Formula	Space group	Case	Functional	Remark	Result	measured
RuAu5	No. 65	-	DFT-HSE06	doubtful: the cell isn't fully relaxed	D(E) averaged from about 0.2 eV below to about 0.2 eV above EF 0.324 states/eV per atom; spin polarization P close to the Fermi level -30.95 %; largest on-site spin moment 2.313 μB	-
B3As2Sb	No. 156	-	DFT-r2SCAN	-	calculated band-gap energy 0.83 eV	-
LaZnAuAg	No. 160	-	SevenNet-l3i5 (machine-learned potential)	without LO-TO splitting	maximum zone-center phonon frequency (no LO-TO splitting) 144 cm-1	-
ZnHgC4N4Se3S	No. 1	-	DFT-PBEsol	-	mean atomic volume 21.8 Å^3/atom	-
CuZn3Te4	P-43m	+2% biaxial strain in the (110) plane	DFT (LDA)	-	mean atomic volume 26.9 Å^3/atom	-
Hf3NbCN3	No. 47	-	DFT-PBEsol	-	lowest zone-centre optic mode frequency (negative when imaginary) 108.1 cm-1	-
Al2BP3	No. 156	at 4.5 GPa	PET-OMat-S (machine-learned potential)	-	directionally averaged lattice thermal conductivity κL at 300 K 35.83 W m⁻¹ K⁻¹; κ_lat ⊥ c at 300 K 37.94 W m⁻¹ K⁻¹; phonon thermal conductivity along the c-axis at 300 K 31.60 W m⁻¹ K⁻¹; isotropic average of the lattice thermal conductivity tensor at 300 K in the absence of isotopic disorder 36.00 W m⁻¹ K⁻¹	-
Sr2CN2ClBr	No. 8	-	DD-r2SCANH	-	calculated band-gap energy 6.84 eV	-
MgNiCuZn	No. 216	-	DFT-HSE06	without LO-TO splitting	maximum zone-center phonon frequency (no LO-TO splitting) 297 cm-1	-
cadmium(II) selenide	No. 194	-	PET-OMat-S (machine-learned potential)	-	mean atomic volume 24.1 Å^3/atom	CdSe (P63mc): volume 28.05 Å³/atom (diffraction)
SrCa3O4	Pm-3m	-	DFT-PBEsol	-	one-third of the trace of the high-frequency dielectric tensor 3.869; n_avg (long-wavelength limit, mean over directions) 1.967; birefringence (ne − no) 0.000	-
3R-zinc thioindate	-	+1% biaxial strain in the (0001) plane	rVV10	-	lowest zone-centre optic mode frequency (negative when imaginary) 31.41 cm-1	-
RuPtGa2	P4/mmm	-	DFT-r2SCAN	-	lattice parameter a 4.195 Å; lattice parameter c 3.182 Å; volumetric mass density 12.92 g cm⁻³; average nearest-neighbor distance ⟨dNN⟩ 2.633 Å	-
Mo5As2P3	No. 187	-	DFT-PBEsol	without LO-TO splitting	maximum zone-center phonon frequency (no LO-TO splitting) 432 cm-1	-
CsCl-type RhIn	Pm-3m	-3% biaxial strain in the (001) plane	HSE03	-	lowest zone-centre optic mode frequency (negative when imaginary) 168.7 cm-1	-
MnP-type tungsten monophosphide	-	-1% biaxial strain in the (010) plane	DFT-HSE06	without LO-TO splitting	maximum zone-center phonon frequency (no LO-TO splitting) 451 cm-1	-
Mg3Hg2Te5	No. 160	at 1 GPa	DFT-PBEsol	-	mean atomic volume 33.0 Å^3/atom	-
ScSbSe3	No. 11	-	PET-OMat-S+D3(BJ) (machine-learned potential)	-	mean atomic volume 25.6 Å^3/atom	-
ZrTeHBr	No. 160	on the lattice of ZrTeHI	r2SCAN+D3(BJ)	-	average nearest-neighbor distance ⟨dNN⟩ 2.530 Å; avg. NN distance at the Br site (6 neighbors) 2.859 Å	-
SrInSnH	P3m1	-	DFT-HSE06	-	largest normal-mode wavenumber at the simulation cell's Brillouin-zone center 1140 cm-1	-
TaRh2B4	No. 71	+1.5% uniaxial strain along [001]	optB88-vdW	-	D(E) averaged from about 0.2 eV below to about 0.2 eV above EF 0.245 states/eV per atom; E_strained − E_unstrained 2.599 meV atom⁻¹; axial stress under uniaxial loading (tensile positive) 5.799 GPa	-
TaGaAl2	I4/mmm	-	DFT-r2SCAN	-	volumetric mass density 8.094 g cm⁻³; average nearest-neighbor distance ⟨dNN⟩ 2.698 Å; lattice parameter a 3.815 Å; lattice parameter c 8.589 Å; avg. NN distance at the Ta site (12 neighbors) 2.814 Å	-
LaPbSbO6	No. 149	-1% biaxial strain in the (11-20) plane	DFT-r2SCAN	-	E_strained − E_unstrained 1.566 meV atom⁻¹; average in-plane stress (tensile positive) -1.691 GPa	-
RaAs2O6	P-31m	-	DFT-r2SCAN	without LO-TO splitting	maximum zone-center phonon frequency (no LO-TO splitting) 745 cm-1	-